Calculated properties

compound & symmetry & functional & cell volume per atom [Å^3/atom] & observed \\
\hline
triclinic GeSbBr$_8$ & #2 & r²SCAN+rVV10 & 34.2 & - \\
LaF & P42/mmc & r²SCAN & 23.9 & - \\
SrCuAsF7 & P21/c & r²SCAN+rVV10 & 14.8 & - \\
hexagonal YTa$_3$N$_6$ & #176 & r²SCAN & 12.8 & - \\
MoPdAg2 & P-1 & r²SCAN & 16.1 & - \\
keatite (SiO$_2$) & #96 & PBE0 & 14.2 & volume 13.22 Å³/atom (293 K, diffraction) \\
NdHfAl2 & P63/mmc & r²SCAN & 21.9 & - \\
Ga4O5 & P21 & r²SCAN & 14.1 & - \\
triclinic GaNbMoO$_7$ & #1 & r²SCAN+rVV10 & 11.1 & - \\
monoclinic Ni$_3$RuSb$_3$ & #14 & r²SCAN+rVV10 & 16.2 & - \\
hexagonal Ti$_2$Si & #194 & r²SCAN & 15.0 & - \\
CrMo4O15 & P1 & r²SCAN+rVV10 & 13.0 & - \\
BaI2 & P42/mnm & r²SCAN & 57.0 & BaI2 (Pnma): volume 42.18 Å³/atom (diffraction) \\
FeAl2Ge & P21/c & r²SCAN & 15.0 & - \\
InThMo2N5 & R3 & r²SCAN & 13.3 & - \\
hexagonal NiMoO$_3$ & #182 & r²SCAN+U & 10.5 & - \\